rock-salt NbC (under an applied pressure of 3 GPa) was studied in MEAM (force field), where its volume equals 11.8 Å³ per atom. Experiment gives NbC (Fm-3m) at ambient pressure a volume of 11.16 Å³/atom (diffraction).

Mn in No. 229 was studied in MEAM (force field), where its volume equals 12.5 Å³ per atom. When Mn (I-43m) is measured, the volume is 12.20 Å³/atom (diffraction).

Pb3F5I in Cmc21 (at 4.5 GPa) was studied in rSCAN, where its volume equals 18.1 Å³ per atom.

Within GGA-PBE, Sn5SbAs6 in No. 8 (-0.5% equibiaxial strain in (100)) is found to have a volume of 26.0 Å³ per atom.

Within WC, cubic ScN is found to have a volume of 11.2 Å³ per atom. In the lab, it shows a volume of 10.94 Å³/atom (diffraction).

sulvanite-type TaCu3Se4 (uniaxial strain ∥ [111]: +0.8%) was studied in PET-OMat-S (machine-learned potential), where its volume equals 23.4 Å³ per atom.

Cd2Cu3Co3N2 in No. 115 was studied in GGA-PBEsol, where its volume equals 11.3 Å³ per atom.

Within PET-OMat-S (machine-learned potential), Zr2LiS4 in No. 12 (-2.4% equibiaxial strain in (100)) is found to have a volume of 19.9 Å³ per atom.

AlCu2Ag2 in No. 160 (+1.6% equibiaxial strain in (0001)) was studied in PET-OMAD-S (machine-learned potential), where its volume equals 14.7 Å³ per atom.

K2BiNbO6 in P4/mmm was studied in GGA-PBEsol, where its volume equals 13.7 Å³ per atom.

CdEu2Se3 in No. 62 was studied in PBE+U, where its volume equals 28.8 Å³ per atom.

Within GGA-PBEsol, Bi3SbSeTe5 in No. 8 is found to have a volume of 32.2 Å³ per atom.

Al2Cu3Ni2 in No. 160 (-2% equibiaxial strain in (0001)) was studied in EAM (force field) (remark: doubtful: it relaxed to a cell whose proportions differ from the given one's by over 8%), where its volume equals 12.5 Å³ per atom.

ZnLiNaO2 in No. 107 (under an applied pressure of 7.5 GPa) was studied in SevenNet-l3i5 (machine-learned potential), where its volume equals 11.7 Å³ per atom.

Within PET-MAD-S 1.6 (machine-learned potential), AlCu in No. 221 is found to have a volume of 12.9 Å³ per atom. Experiment gives AlCu (C2/m) a volume of 14.03 Å³/atom (diffraction).

Within GGA-PBEsol, InAlSc2N4 in No. 25 is found to have a volume of 10.9 Å³ per atom.

Within MACE-MPA-0 (machine-learned potential), SnSi2Ge3 in Imm2 (+2.4% biaxial strain in the (001) plane) is found to have a volume of 24.4 Å³ per atom.

AgCuAs2S2 in Pmn21 (-0.5% uniaxial strain along [100]) was studied in PBE+D3, where its volume equals 21.2 Å³ per atom.

Within GGA-PBE, ZnPtTaZr in No. 99 is found to have a volume of 17.6 Å³ per atom.

Within PBE+U, HgV2P2O10 in Fdd2 is found to have a volume of 11.6 Å³ per atom.

Within GGA-PBEsol, RhRu3 in No. 187 (-1% equibiaxial strain in (0001)) is found to have a volume of 13.1 Å³ per atom.

Within PBE+U, In2NiO4 in No. 5 is found to have a volume of 12.5 Å³ per atom.

Within r²SCAN, PbSi5N8 in No. 166 (+4.5% equibiaxial strain in (0001)) is found to have a volume of 10.1 Å³ per atom.

Within r²SCAN, rutile NbO2 in P42/mnm is found to have a volume of 11.8 Å³ per atom. In the lab, NbO2 (I41/a) shows a volume of 11.68 Å³/atom (diffraction).